Calculated properties

Q: What does WC give for CuOsZr2 (P4/mmm)?
A: The density of states within about 0.2 eV of the Fermi level is 0.805 states/eV per atom and the mean Fermi velocity is 3.254 10⁵ m/s.

Task: estimate the DFT (PBEsol) result for MoWO6 (P4cc) (remark: doubtful).
Answer: hole mass (harmonic mean over directions) 1.806 m_e

Measurements on the (110) surface of ZnSe (F-43m) find an ionisation energy of 6.82 eV ((110) face).
Task: estimate the DFT (PBEsol) result for the (110) surface of zinc-blende ZnSe (F-43m) (11.9 Å film).
Answer: ionization potential 5.67 eV

Q: What does r2SCAN+D3(BJ) give for a two-dimensional crystal of CuSe (copper(II) selenide) (P4/nmm) (3 monolayers)?
A: The work function is 5.78 eV.

Task: estimate the DFT (PBEsol) result for AlGa (Pm).
Answer: lattice constant a 4.888 Å, lattice constant b 3.015 Å and lattice constant c 9.432 Å

Q: What does DFT (PBEsol) give for HgZn3Na4As4 (I-42m)?
A: The shear modulus (Hill average) is 18.91 GPa, the Young's modulus (Hill average) is 49.12 GPa, the highest zone-centre vibration of the computed cell is 210.0 cm⁻¹, the energy of mixing from NaZnAs and NaHgAs in the P4/nmm structure is 9.609 meV/atom, the Poisson's ratio (Hill average) is 0.298 and the longitudinal speed of sound in a polycrystal is 3.543 km/s.

Q: What does r2SCAN meta-GGA give for NiAs-type chromium antimonide?
A: The net magnetic moment is 1.54 μB per atom.

Q: What does revPBE give for the (100) facet of PtRuGeSi (P21) (slab thickness = 9.6 Å)?
A: The calculated band gap is 0.00 eV.